Computed values

| Formula | Space group | System | Theory | Remark | Result | lab value |
|---|---|---|---|---|---|---|
| NaZnP | P-6m2 | - | RPA@r2SCAN | - | enthalpy of formation -0.51 eV atom⁻¹ | - |
| Sn3Zr5O16 | P1 | - | DFT-PBEsol | - | S-wave velocity of the polycrystalline material 3.799 km/s; elastic Debye temperature θD 566.3 K | - |
| AuSn2In | I-4m2 | - | DFT-HSE06 | - | theoretical band gap 0.00 eV | - |
| NbTlOBr4 | C2 | +5.4% shear deformation between [010] and [100] | rVV10 | - | theoretical band gap 1.00 eV | - |
| AlCoPtTa | P4mm | - | DFT (LDA) | - | near-Fermi-level density of states (DOS, window half-width ≈ 0.2 eV) 0.548 states/eV per atom; average electron speed at the Fermi level 3.615 10⁵ m/s | - |
| 3R-WS2 | - | under biaxial strain of -1.2% in the (0001) plane | DFT (LDA) | - | theoretical band gap 0.98 eV | unstrained WS2 (3R, R3m): optical gap = 2.07 eV |
| NbYO4 | I41/amd | - | MACE-MPA-0 (machine-learned potential) | - | K0 123 GPa | - |
| BiSn3Al2Au4Sb2 | I-42m | - | DFT-r2SCAN | - | enthalpy of formation -0.03 eV atom⁻¹ | - |
| Bi2V2ZrSc | I4mm | - | PBEsol+DMFT | - | largest screened d-shell local moment in the paramagnetic phase 0.634 Bohr magnetons; largest equal-time local magnetic moment of any d shell 2.014 Bohr magnetons; effective mass enhancement 1.475 | - |
| In2VNb5 | I4/mmm | - | DFT-PBEsol | - | longitudinal wave speed cL in a polycrystal 5.183 km/s; S-wave velocity of the polycrystalline material 2.615 km/s; elastic Debye temperature θD 334.2 K | - |
| HgZr5 | P4/mmm | - | MS-PBEl | - | volume 22.6 Å³ per atom | - |
| beta-NaFeO2-type MgSiN2 | - | under biaxial strain of +1.5% in the (100) plane | PET-OMAD-S (machine-learned potential) | - | volume 10.9 Å³ per atom | - |
| LaCoNiAs2 | I-4m2 | -2% uniaxial strain along [001] | MACE-MPA-0 (machine-learned potential) | without LO-TO splitting | top zone-centre optical mode 231 cm^-1 | - |
| W3V2CN4 | P3m1 | - | r2SCAN+rVV10 | - | near-Fermi-level density of states (DOS, window half-width ≈ 0.2 eV) 0.391 states/eV per atom | - |
| GaAlB2P4 | Amm2 | - | DFT-r2SCAN | - | harmonic mean of the directional hole effective masses 0.276 m_e | - |
| Bi3S3O2 | I4/mmm | - | MACE-MPA-0+D3(BJ) (machine-learned potential) | - | lowest optical phonon frequency at Γ (imaginary shown as negative) 14.15 cm^-1 | - |
| CaMg2S3 | P-3m1 | - | DFT-PBEsol | - | enthalpy of formation -1.71 eV atom⁻¹ | - |
| KIn4I5 | I4/m | - | SG4 | - | average high-frequency dielectric constant 6.250; directionally averaged long-wavelength refractive index 2.500 | - |
| ZnFr2F5 | P4/mmm | - | PET-MAD-S 1.6 (machine-learned potential) | - | lowest optical phonon frequency at Γ (imaginary shown as negative) 38.10 cm^-1 | - |
| PbSn2SiO8 | Cmm2 | lattice parameters set to Sn2GeSiO8 values | WC | - | theoretical band gap 1.31 eV | - |
| La2SrS2F4 | I4/mmm | - | DFT-HSE06 | - | theoretical lowest direct bandgap 2.716 eV | - |
| Pb3Bi2Te6 | R-3m | - | rVV10 | - | harmonic mean of the directional hole effective masses 0.128 m_e; G_Hill 21.59 GPa; Young's modulus (Voigt–Reuss–Hill average) 54.24 GPa; second-order elastic constant C11 69.18 GPa; second-order elastic constant C12 18.62 GPa | - |
| ZrRb2Cl4Br2 | I4/mmm | - | AM05 | - | theoretical lowest direct bandgap 3.089 eV | ZrRb2Cl4Br2 (alloy, Fm-3m): optical gap = 3.78 eV (optical band gap) |
| SrSiO3 | Pm-3m | -1.6% uniaxial deformation along [110] | MGGAC | - | theoretical band gap 4.38 eV | - |
| Zn3Hg2MgSe6 | P3m1 | - | MACE-MPA-0+D3(BJ) (machine-learned potential) | - | enthalpy of formation -0.59 eV atom⁻¹ | - |
| LaNa2O6I | R-3 | (11-20) in-plane biaxial strain of +2%, no out-of-plane cell relaxation | AM05 | - | theoretical band gap 2.57 eV | - |
| BeZn3Te4 | I-42m | +2% biaxial strain in the (001) plane | DFT-PBEsol | - | energy difference ΔE with respect to the unstrained lattice 4.705 meV/atom; average in-plane normal stress (+ tensile, − compressive) 1.401 GPa | - |
| WRh | Pmma | -1.2% biaxial strain in the (010) plane | PET-OMat-S (machine-learned potential) | without LO-TO splitting | top zone-centre optical mode 231 cm^-1 | - |
| VPt | Pm-3m | on the lattice of VRu | BLYP | doubtful | near-Fermi-level density of states (DOS, window half-width ≈ 0.2 eV) 1.732 states/eV per atom; average electron speed at the Fermi level 3.215 10⁵ m/s; spin polarization near EF 38.46 % | - |
| Al3Ta | Pm-3m | - | HSE12 | - | near-Fermi-level density of states (DOS, window half-width ≈ 0.2 eV) 0.430 states/eV per atom; average electron speed at the Fermi level 6.925 10⁵ m/s | - |
| Pd6MgCa | P4/mmm | - | PET-MAD-S 1.6 (machine-learned potential) | - | lowest optical phonon frequency at Γ (imaginary shown as negative) 85.79 cm^-1 | - |
| Zn2PbSnSeTe3 | Pm | - | DFT-PBEsol | without LO-TO splitting | top zone-centre optical mode 191 cm^-1 | - |